Computed values

Task: estimate the MACE-MPA-0 (machine-learned potential) result for HfTa2VC3 (space group #160) (+1% biaxial strain in the (0001) plane).
Answer: cell volume per atom 12 Å^3/atom

Q: What does MS-PBEl give for Sn2Re2Se5Te3 (space group P3m1) (at 6 GPa) (remark: doubtful: the average over energy may be far from the value at the Fermi level itself, and can even change the other way)?
A: The electronic density of states near the Fermi level (within about 0.4 eV) is 0.561 states/eV per atom.

Q: What does AK13 give for beta-PbO (space group Pbcm) (+2% uniaxial strain along [010], other dimensions held)?
A: The optical transition energy (median) is 6.125 eV.

Q: What does TPSS give for TiGe2O6 (space group #162) (on the lattice of ZrGe2O6)?
A: The electron effective mass m* is 1.42 m_e.

When C40H24S2 (P-1) at ambient pressure is measured, the volume is 10.57 Å³/atom (200 K, diffraction).
Q: What does r2SCAN+D3(BJ) give for C40H24S2 (space group #2) (at 2 GPa)?
A: The cell volume per atom is 9 Å^3/atom.

Q: What does MS2 give for Pt3CuAl4 (space group Pmmm)?
A: The cell volume per atom is 14 Å^3/atom.

Task: estimate the GGA-PBEsol result for CsRb3P2F10 (space group #25).
Answer: cell volume per atom 19 Å^3/atom

Q: What does rev-vdW-DF2 give for SiSb4Te7 (space group P-3m1)?
A: The c44 is 31.14 GPa and the Hill-averaged Poisson ratio is 0.227.

Q: What does PBEsol+D3 give for K2BrI (space group #123)?
A: The lowest optical phonon frequency at Γ (imaginary shown as negative) is 33.83 cm^-1.

Q: What does TASK give for SrBiO3 (space group #12)?
A: The optical absorption threshold at 10 per micron is 1.569 eV, the reflectance at 589 nm is 24.92 %, the index of refraction n for 589 nm light is 1.314, the imaginary part of the refractive index at 589 nm is 1.283, the index of refraction n for 193 nm light is 1.954 and the imaginary part of the refractive index at 193 nm is 0.675.

Task: estimate the GGA-PBEsol result for Rb4MoS4 (space group #215) (+1.2% shear strain between [110] and [001]).
Answer: magnetic moment per atom 0.2 μB/atom

Q: What does MN12-L give for Mg3Cu2Hg2P4 (space group P-3m1)?
A: The electronic density of states near the Fermi level (within about 0.4 eV) is 0.171 states/eV per atom.

Task: estimate the HSEsol result for InAl4PSb4 (space group #82) (at 1 GPa).
Answer: calculated direct band gap 2.009 eV and hole effective mass (harmonic mean over directions) 0.238 m_e

Q: What does SCAN give for Nb2TaMoSe8 (space group Pmm2)?
A: The calculated energy gap is 0.0 eV.

Task: estimate the HSE result for Ni4P2O9 (space group #62).
Answer: calculated energy gap 3.6 eV

Task: estimate the rSCAN result for Ca2Al3Ga5 (space group #38) (+3% biaxial strain in the (010) plane).
Answer: electronic density of states near the Fermi level (within about 0.2 eV) 0.211 states/eV per atom

Q: What does LDA give for Ni8As2P (space group #12)?
A: The electronic density of states near the Fermi level (within about 0.4 eV) is 0.590 states/eV per atom.

Task: estimate the HSE result for CaGaAsO (space group #186) (+0.75% shear strain between [0001] and [1-100]) (remark: doubtful).
Answer: electron effective mass m* 0.28 m_e

Task: estimate the AM05 result for Hf2NiSi2 (space group #12) (-1.2% biaxial strain in the (001) plane).
Answer: electronic density of states near the Fermi level (within about 0.2 eV) 0.527 states/eV per atom

Q: What does r²SCAN give for Hf4ScGaN2 (space group #187) (+2% uniaxial strain along [1-100], other dimensions held)?
A: The electronic density of states near the Fermi level (within about 0.2 eV) is 0.478 states/eV per atom, the strain-induced change in total energy is 5.411 meV atom⁻¹ and the uniaxial stress (+ tensile, − compressive) is 5.284 GPa.

Q: What does r²SCAN give for NiAsO2 (space group #1) (spins ferromagnetic)?
A: The cell length a is 3.955 Å, the b is 5.185 Å, the c-axis lattice parameter is 5.598 Å, the ρ_calc is 5.383 g/cm^3 and the average distance from each atom to its closest neighbor is 1.805 Å.

Task: estimate the HSE result for Hf2Ru2SiGe3 (space group #38).
Answer: electronic density of states near the Fermi level (within about 0.2 eV) 0.260 states/eV per atom

Q: What does rVV10 give for PuRh3 (space group #221) (+2% biaxial strain in the (110) plane)?
A: The electronic density of states near the Fermi level (within about 0.2 eV) is 4.071 states/eV per atom, the mean Fermi velocity ⟨vF⟩ is 1.077 10⁵ m/s, the strain-induced change in total energy is 11.24 meV atom⁻¹ and the average of the two in-plane principal stresses (tension taken as positive) is 5.523 GPa.

Task: estimate the PET-OMAD-S+D3(BJ) (machine-learned potential) result for Y3LuS4Te2 (space group #1) (Cm order).
Answer: cell volume per atom 28 Å^3/atom

Task: estimate the HSE result for Ba3MoO6 (space group #12) (+2.25% shear strain between [100] and [010]).
Answer: calculated direct band gap 3.762 eV, hole effective mass (harmonic mean over directions) 1.752 m_e, strain-induced change in total energy 0.157 meV atom⁻¹ and τ_shear 0.211 GPa

Task: estimate the r2SCAN+rVV10 result for Ta2WVTe8 (space group #156) (-1.6% biaxial strain in the (0001) plane) (remark: doubtful).
Answer: electronic density of states near the Fermi level (within about 0.4 eV) 0.462 states/eV per atom and strain-induced change in total energy 6.437 meV atom⁻¹

Q: What does HSE06+D3(BJ) give for C10H8N2S (space group #2)?
A: The electron effective mass m* is 2.56 m_e.

Q: What does Stillinger-Weber (force field) give for Cd3ZnTe2Se2 (space group #42) (P1 order with 67% unlike pairs)?
A: The cell volume per atom is 29 Å^3/atom.

Q: What does GGA-PBEsol give for GdAgOSe (space group #129) (+4.5% biaxial strain in the (001) plane)?
A: The out-of-plane strain normal to (001) is -5.305 %.

Task: estimate the r2SCAN+rVV10 result for Po3AsP (space group #13) (+2.25% biaxial strain in the (100) plane, other dimensions held).
Answer: calculated energy gap 0.0 eV

Task: estimate the PET-OMAD-S (machine-learned potential) result for ScCrW4 (space group Cm) (at 1.5 GPa).
Answer: cell volume per atom 15 Å^3/atom

Task: estimate the r2SCAN0 result for Cd3PbSeTe3 (space group #156) (on the lattice of Cd3HgSeTe3).
Answer: calculated direct band gap 2.440 eV